Calculated properties

When BaI2 (Pnma) is measured, the volume is 42.18 Å³/atom (diffraction). At the r2SCAN level, cotunnite-type barium diiodide shows an atomic volume of 43 Å³/atom.
In the lab, ZrMo2 (Fd-3m) shows a volume of 18.15 Å³/atom (diffraction). At the revPBE+D3 level, C15 ZrMo2 shows an atomic volume of 18 Å³/atom.
In the lab, SnTe (Fm-3m) shows a volume of 31.55 Å³/atom (diffraction). According to r2SCAN+D4, rocksalt stannous telluride has an atomic volume of 32 Å³/atom.
Experiment gives Li2In2GeS6 (Cc) a volume of 22.29 Å³/atom (296 K, diffraction). According to vdW-DF2, monoclinic Li2In2GeS6 in No. 9 has an atomic volume of 25 Å³/atom.
Experiment gives AgAlS2 (I-42d) a volume of 20.80 Å³/atom (diffraction). At the rVV10 level, chalcopyrite silver thioaluminate shows an atomic volume of 22 Å³/atom.
According to revPBE+D3, trigonal europium cadmium phosphide EuCd2P2 in No. 164 has an atomic volume of 22 Å³/atom.
In the lab, YH2 (Fm-3m) shows a volume of 12.02 Å³/atom (diffraction). According to PBEsol, delta-YH2 in Fm-3m has an atomic volume of 11 Å³/atom.
As measured, AuGa2 (Fm-3m) has a volume of 18.57 Å³/atom (diffraction). At the HSE06+D3 level, AuGa2 in Fm-3m shows an atomic volume of 18 Å³/atom.
When Li2Te (Fm-3m) is measured, the volume is 22.93 Å³/atom (diffraction). According to HSEsol, antifluorite Li2Te in Fm-3m has an atomic volume of 22 Å³/atom.
Experimentally, Fe7C3 (Pnma) has a volume of 9.31 Å³/atom (diffraction). According to rev-vdW-DF2, orthorhombic iron carbide Fe7C3 in No. 62 has an atomic volume of 9 Å³/atom.
In experiments on Zn3As2 (P42/nmc), the volume is 20.33 Å³/atom (diffraction). At the PBEsol level, tetragonal Zn3As2 (trizinc diarsenide) in No. 137 shows an atomic volume of 20 Å³/atom.
In experiments on Co3S4 (Fd-3m), the volume is 14.84 Å³/atom (diffraction). According to r2SCAN+D4, linnaeite (cobalt(II,III) sulfide) has an atomic volume of 15 Å³/atom.